Simulation summary

Crystal  Symmetry  Case  Method  Result  measured
CdAl2S4  I-4  on the lattice of CdAl2Se4  DFT-PBEsol  calculated smallest direct gap 2.420 eV  unstrained CdAl2S4 (I-4): band gap = 3.82 eV (single crystal, 295 K, transmittance and reflectance)
F3 N1 O4 Sn3  R3  -  DFT (r2SCAN)  calculated smallest direct gap 1.988 eV  -
InAl3P3As  P3m1  -  DFT (LDA)  calculated smallest direct gap 1.443 eV  -
Ag2 Br2 Cl4 In1 Li1  P1  with the lattice vectors of Na2LiInBr2Cl4  r2SCAN0  calculated smallest direct gap 4.119 eV  -
ordered Hg0.125Zn0.875S  P3m1  -  DFT (r2SCAN)  calculated smallest direct gap 1.426 eV  -
KLiSnS2  C2/m  -  MN15-L  calculated smallest direct gap 1.937 eV  -
Ca3WO6  C2/m  +3% uniaxial strain along [100], other dimensions held  AK13  calculated smallest direct gap 3.694 eV  -
Mg2 P2 Sr1  P-3m1  +2.4% strain along [0001], no Poisson relaxation  hybrid DFT (HSE06)  calculated smallest direct gap 2.785 eV  -
As3 Ga1 In2  Cmc2_1  -  hybrid DFT (HSE06)  calculated smallest direct gap 0.600 eV  -
GeSiC2  P-6m2  +1% uniaxial strain along [1-100]  revPBE0  calculated smallest direct gap 3.091 eV  -
Pb2HfTiO6  R3  -  hybrid DFT (HSE06)  calculated smallest direct gap 3.999 eV  -
Cd2Sn2As2BiSb  C2  +2.4% uniaxial strain along [100]  PBE0  calculated smallest direct gap 0.543 eV; energy relative to the unstrained cell 2.912 meV/atom; uniaxial stress, positive in tension 1.199 GPa  -
Al6N5As  P31m  -  r2SCAN0  calculated smallest direct gap 5.076 eV  -
NaAgTe  F-43m  -  AM05  calculated smallest direct gap 0.585 eV  -
Rb2TlAsO4  Imm2  -  DFT (r2SCAN)  calculated smallest direct gap 4.107 eV  -
ordered Mg0.5Zn0.5O  P-4m2  at 5 gigapascals  hybrid DFT (HSE06)  calculated smallest direct gap 3.812 eV  Mg0.5Zn0.5O (alloy, P63mc): band gap = 4.5 eV (film)
ordered Cd0.5Zn0.5SiAs2  I-4  +2% biaxial strain parallel to (100), zero out-of-plane strain  hybrid DFT (HSE06)  calculated smallest direct gap 1.389 eV; energy relative to the unstrained cell 8.808 meV/atom; mean in-plane stress, positive in tension 2.957 GPa  -
Rb2PdSe2  Immm  -  DFT (LDA)  calculated smallest direct gap 1.297 eV  -
ordered Sc0.25Ga0.25Al0.5N  Cmmm  at 8 gigapascals  r2SCAN+rVV10  calculated smallest direct gap 2.740 eV  -
O4 Sn1 Zr1  P2_1/c  -  HISS  calculated smallest direct gap 5.372 eV  -
Mg6 S5 Se1  P-62m  -  WC  calculated smallest direct gap 3.191 eV  -
Ba1 Ca1 Cd1 Sb2  Cmc2_1  -  hybrid DFT (HSE06)  calculated smallest direct gap 1.086 eV  -
ordered Si0.5Ge0.125Sn0.375  Pmm2  at 2 gigapascals  HISS  calculated smallest direct gap 0.741 eV  -
As2 B5 P2 Sb1  Imm2  -  DFT (r2SCAN)  calculated smallest direct gap 0.787 eV  -
orthorhombic silicon(IV) sulfide  Ibam  -  DD-PBE0  calculated smallest direct gap 4.905 eV  -
ordered MgS0.5Se0.5  P-4m2  +2.4% strain along [001], no Poisson relaxation  DFT (r2SCAN)  calculated smallest direct gap 3.363 eV  -
YSc2GaN4  Pm  on the lattice of YIn2GaN4  GW (G0W0@PBEsol)  calculated smallest direct gap 3.344 eV  -
Au1 La1 O1  P4/nmm  -  hybrid DFT (HSE06)  calculated smallest direct gap 0.922 eV  -
In1 O2 Rb1  R3m  -  LDA (VWN)  calculated smallest direct gap 2.168 eV  -
ordered Mg0.125Cd0.5Hg0.375Te  P3m1  -  hybrid DFT (HSE06)  calculated smallest direct gap 0.776 eV  -
Bi2SiO5 (bismuth metasilicate)  Cmc2_1  ε_[100] = -3%, uniaxial  DFT (LDA)  calculated smallest direct gap 2.539 eV  -
ordered BaAs0.5P3.5  P1  -  evGW0@r2SCAN  calculated smallest direct gap 1.598 eV  -